Simulation summary

Crystal	Symmetry	Case	Method	Average volume per atom [Å³/atom]	lab value
CdRbCl$_3$	P6$_3$/mmc	+0.75% biaxial strain in the (10-10) plane	r2SCAN	29.5	unstrained CdRbCl3 (Pnma): volume = 26.90 Å³/atom (diffraction)